{"compound": "cubic RbMgCl3", "system": "(110) in-plane biaxial strain of +1%", "method": "PET-OMAD-S+D3(BJ) (machine-learned potential)", "remark": "without LO-TO splitting", "highest optical phonon frequency at Γ [1/cm]": 306}
{"compound": "LaSc2Cu", "space_group": "P4mm", "method": "SevenNet-l3i5 (machine-learned potential)", "bulk modulus [GPa]": 46}
{"compound": "NbV2Si", "space_group": "Ama2", "method": "PET-OMat-S (machine-learned potential)", "lowest ω_opt(Γ) (< 0 if imaginary) [1/cm]": 104.2}
{"compound": "Zn2Ge2P2SbAs", "space_group": "#1", "system": "(001) in-plane biaxial strain of +0.8%", "method": "GGA-PBEsol", "remark": "without LO-TO splitting", "highest optical phonon frequency at Γ [1/cm]": 357}
{"compound": "Ga2TaAsO8", "space_group": "Cmmm", "system": "-3.6% biaxial strain in the (010) plane, other dimensions held", "method": "GGA-PBEsol", "total energy per atom referenced to zero strain [meV atom⁻¹]": 60.46, "mean in-plane stress σ_∥ (positive = tensile) [GPa]": -28.76}
{"compound": "Ag2PbSnCl6", "space_group": "R3", "method": "LDA (VWN)", "remark": "doubtful", "directionally averaged hole effective mass (harmonic mean) [m0]": 1.532}
{"compound": "InGaPSb", "space_group": "#17", "method": "GGA-PBEsol", "highest Γ-point phonon frequency of the simulation cell [1/cm]": 296.4}
{"compound": "TiAu2", "space_group": "I4/mmm", "system": "+0.8% uniaxial strain along [100]", "method": "GGA-PBEsol", "electronic density of states near the Fermi level (within about 0.2 eV) [states/eV per atom]": 0.615, "Fermi-surface average of v_F [10⁵ m/s]": 2.025, "spin polarisation in the vicinity of the Fermi level [%]": 29.08, "maximum site-projected spin moment [μ_B]": 0.235, "total energy per atom referenced to zero strain [meV atom⁻¹]": -0.095, "axial stress under uniaxial loading (tensile positive) [GPa]": -0.180}
{"compound": "Mg3ZnY2Si4", "space_group": "#69", "method": "HSE", "electronic density of states near the Fermi level (within about 0.4 eV) [states/eV per atom]": 0.251, "Hill shear modulus [GPa]": 44.97, "aggregate Young's modulus Y (VRH) [GPa]": 113.0, "highest Γ-point phonon frequency of the simulation cell [1/cm]": 488.2, "VRH Poisson's ratio": 0.256, "v_L (polycrystal) [km/s]": 6.121}
{"compound": "NaCl-type GaN", "system": "uniaxial strain ε = -1% along [001]", "method": "PET-OMAD-S (machine-learned potential)", "volume per atom [Å3/atom]": 9, "expt.": "unstrained GaN (P63mc): volume = 11.52 Å³/atom (diffraction)"}
{"compound": "Mo3S4Se2", "space_group": "#156", "method": "r2SCAN+rVV10", "electronic density of states near the Fermi level (within about 0.2 eV) [states/eV per atom]": 0.416}
{"compound": "ordered W0.5Mo1.5Nb", "space_group": "#123", "method": "r2SCAN+SOC", "electronic density of states near the Fermi level (within about 0.2 eV) [states/eV per atom]": 0.483}
{"compound": "Cd4MgSe4Te", "space_group": "#44", "method": "HSE", "lowest ω_opt(Γ) (< 0 if imaginary) [1/cm]": 33.74}
{"compound": "InGaAl2N4", "space_group": "C2/m", "method": "r²SCAN", "cell length a [Å]": 10.02, "cell parameter along the b axis [Å]": 2.999, "unit cell dimension c [Å]": 5.233, "density [g/cm^3]": 6.318, "average nearest-neighbor distance ⟨d_NN⟩ [Å]": 2.055, "lattice angle β of the conventional cell [°]": 99.92}
{"compound": "Nb2WAlC2", "space_group": "#186", "method": "N12", "computed bandgap energy [eV]": 0.0}
{"compound": "alpha-Zr", "space_group": "#194", "method": "GGA-PBEsol", "intrinsic resistivity at 300 K [μΩ cm]": 50, "expt.": "resistivity = 40 μΩ cm (hexagonal, 273 K)"}
{"compound": "HfCl2IBr", "space_group": "#7", "method": "r2SCAN+D3(BJ)", "CBM effective mass [m0]": 2.18}
{"compound": "Mg3Zn4S5Se2", "space_group": "#160", "system": "[0001]–[11-20] shear strain: +3.6%", "method": "GGA-PBEsol", "remark": "without LO-TO splitting", "highest optical phonon frequency at Γ [1/cm]": 396}
{"compound": "SnSTe", "space_group": "#166", "system": "cell parameters taken from TiSTe", "method": "rVV10", "computed bandgap energy [eV]": 0.0}
{"compound": "CaO", "space_group": "F-43m", "method": "PBEsol+D3(BJ)", "E − E_rocksalt [meV atom⁻¹]": 309.1}
{"compound": "Sr2PdCu", "space_group": "#160", "method": "GGA-PBEsol", "Debye temperature from elastic wave velocities [K]": 162.5}
{"compound": "CsKWO2F4", "space_group": "#8", "method": "GGA-PBEsol", "remark": "without LO-TO splitting", "highest optical phonon frequency at Γ [1/cm]": 858}
{"compound": "Li2In2S3Se", "space_group": "#5", "method": "r²SCAN", "volume per atom [Å3/atom]": 24}
{"compound": "Li2LuYSe4", "space_group": "#10", "method": "WC", "volume per atom [Å3/atom]": 22}